First-principles data

* nickel: PBE cell volume per atom 10.9 Å³/atom; vs experimental value: volume = 10.94 Å³/atom (diffraction)
* monoclinic intermetallic PdAu4Cu3Sn4 [C2/m]: WC calculated bandgap 0.00 eV
* trigonal magnesium zinc oxide (MgZn5O6) [P-3m1], under uniaxial strain of -3% in the [11-20] direction: PBE (remark: doubtful) reciprocal of the direction-averaged inverse hole effective mass 1.038 m_e
* Si2HfCN2 [P3m1]: SevenNet-l3i5 (machine-learned potential) (remark: without LO-TO splitting) highest Γ-point phonon frequency 833 cm⁻¹